Simulation summary

Formula  Space group  Case  Theory  Cell volume per atom [Å3/atom]  observed
Cd<sub>2</sub>HgSe<sub>3</sub>  P3m1  -  PBEsol  28  -
Sr<sub>2</sub>OTe  P4/nmm  -  PET-OMAD-S (machine-learned potential)  26  -
PbCdSTe  P3m1  -  PET-OMAD-S (machine-learned potential)  33  -
ScGaAlN<sub>3</sub>  I4mm  7.5 GPa  PBEsol  9  -
Li<sub>3</sub>VTe<sub>4</sub>  P-43m  -  LAK  36  -
Ca<sub>4</sub>Zn  I4/m  -  r2SCAN  35  -
AgIn<sub>2</sub>AsS<sub>2</sub>  I-4m2  2 GPa  r2SCAN  25  -
indium orthotantalate  Cmmm  -  revTPSS  13  InTaO4 (P2/c): volume 11.98 Å³/atom (diffraction)
AlSb  F-43m  -  PET-MAD-S 1.6 (machine-learned potential)  30  volume 28.86 Å³/atom (diffraction)
strontium monotelluride  P6<sub>3</sub>/mmc  1.5 GPa  r2SCAN  37  -
Sc<sub>2</sub>CuGa<sub>3</sub>  P3m1  -  r2SCAN+rVV10  17  -
InAlS<sub>3</sub>  R3c  -  PET-OMAD-S (machine-learned potential)  19  -